Formula; Space group; System; Functional; Result; lab value
Ga3AlN4; Cm; Cm configuration, 42% heteroatomic pairs; PBE0@PBE; theoretical VBM–CBM gap 4.0 eV; Ga3AlN4 (alloy, P63mc): band gap = 3.95 eV (film, 106 nm, 300 K, spectroscopic ellipsometry)
CdPbAs2; P-4m2; at a pressure of 4 GPa; PBE; "lattice constant a 4.357 Å; lattice parameter c 6.069 Å; crystallographic density D_x 6.766 g cm⁻³; average nearest-neighbor distance ⟨d_NN⟩ 2.629 Å; shortest As–neighbor distance in the first coordination shell 2.602 Å; distance from arsenic to the furthest atom in its first coordination sphere 2.710 Å"; -
HgZnSe2; R3m; -; PW91; V/N 27 Å^3/atom; -
WZ InAs; -; ε_[1-100] = +2%, uniaxial; PET-OMAD-S (machine-learned potential); "elastic strain energy 2.185 meV atom⁻¹; uniaxial stress σ (positive in tension) 1.249 GPa"; -